formula & symmetry & system & method & remark & result & observed \\
\hline
cassiterite (tin dioxide) & - & (001)-plane biaxial strain: +3% & mBJ & - & hole eff. mass (directional harmonic avg.) 1.865 m0 & - \\
alpha-tantalum hemicarbide & - & - & PET-OMAD-S (machine-learned potential) & - & K0 232 GPa & - \\
ordered Ge0.25Si0.75 & P-4m2, no. 115 & (110)-plane biaxial strain: +3.6% & PBE0 & - & calculated direct band gap 2.063 eV & - \\
antifluorite magnesium germanide & Fm-3m, no. 225 & - & PET-OMAD-S (machine-learned potential) & without LO-TO splitting & highest-frequency Γ mode without LO–TO splitting 249 cm^-1 & - \\
Pt5AlP & P4/mmm, no. 123 & - & optB88-vdW & - & N(E) within ~0.2 eV of EF 0.148 states/eV per atom & - \\
rocksalt calcium telluride & Fm-3m, no. 225 & (111)-plane biaxial strain: -3% & vdW-DF & - & strain energy 13.46 meV/atom; ⟨σ∥⟩ (tension positive) -2.304 GPa & - \\
β-cristobalite SiO2 & I-42d & +3% biaxial strain in the (001) plane & HSE06@PBE & - & calculated energy gap 7.5 eV & unstrained SiO2 (phase not stated): band gap = 9.1 eV (298 K) \\
CrB-type BaPb & - & - & DFT-PBEsol & without LO-TO splitting & highest-frequency Γ mode without LO–TO splitting 103 cm^-1 & - \\
ordered AlAs0.75P0.25 & P-43m, no. 215 & - & WC & doubtful: it includes the strain energy of another functional's geometry & ΔH_mix relative to AlAs (F-43m) and AlP (F-43m) 5.026 meV/atom & - \\
LiO3Br & R3m, no. 160 & - & MACE-MPA-0+D3(BJ) (machine-learned potential) & - & elastic modulus C44 4.98 GPa; isotropic Poisson ratio (VRH) 0.344; longitudinal acoustic velocity (polycrystalline average) 3.530 km/s; transverse wave speed cT in a polycrystalline solid 1.721 km/s; ΘD (elastic) 225.7 K & - \\
rocksalt strontium sulfide & Fm-3m, no. 225 & - & DFT-PBE & - & V/N 28 Å³ per atom & volume = 27.27 Å³/atom (diffraction) \\
cubic barium fluoride & - & - & DFT (LDA) & - & hole eff. mass (directional harmonic avg.) 3.135 m0 & - \\
hexagonal diamond silicon & - & P = 8 GPa & GW (G₀W₀@PBE) & - & calculated energy gap 0.7 eV & Si (4-layer polytype, P63/mmc) at ambient pressure: band gap = 1.2 eV (optical transmission) \\
rhombohedral barium titanate & - & uniaxially strained by +1.5% along [0001] & DFT (LDA) & - & electron band mass 0.86 m0 & BaTiO3 (P4mm): electron mass = 6.5 m_e (n-type) \\
Si2As2O & Cmc21 & - & PBE0@PBE & - & calculated energy gap 2.3 eV & - \\
Lu & P63/mmc & at 4 GPa & DFT-PBE & doubtful & average band velocity magnitude at EF 3.154 10⁵ m/s & - \\
MgHg2S3 & I-4m2 & - & DFT-PBEsol & - & electron band mass 0.08 m0 & - \\
WC-type MoN & P-6m2 & - & WC & - & V/N 10 Å³ per atom & MoN (P63mc): volume = 10.01 Å³/atom (diffraction) \\
omega-titanium & - & uniaxially strained by +1% along [1-100] & DFT-PBE & - & calculated energy gap 0.0 eV & unstrained Ti (P63/mmc): band gap = 0 eV (a metal, no gap) \\
face-centered cubic zirconium & - & - & optB88-vdW & - & K0 93 GPa & Zr (P63/mmc): bulk modulus = 89.8 GPa \\
W2PtAl5 & P4/mmm, no. 123 & - & r²SCAN+rVV10 & doubtful: it includes the strain energy of another functional's geometry & ΔHf -0.2 eV per atom & - \\
Rh3Ag & P4/mmm, no. 123 & - & DFT-PBEsol & - & lowest zone-centre optic mode frequency (negative when imaginary) 105.1 cm^-1; phonon-induced electrical resistivity parallel to the basal plane at 300 K 6.574 μΩ·cm; c-axis electron-phonon resistivity at 300 K 8.376 μΩ·cm; electron-phonon coupling parameter 0.250; conduction-electron mean free path at 300 K 9.585 nm & - \\
LuYO3 & P3m1, no. 156 & - & SCAN & without LO-TO splitting & highest-frequency Γ mode without LO–TO splitting 523 cm^-1 & - \\
ordered In0.25Al0.75P & P-43m, no. 215 & - & optB88-vdW & - & calculated energy gap 1.8 eV & - \\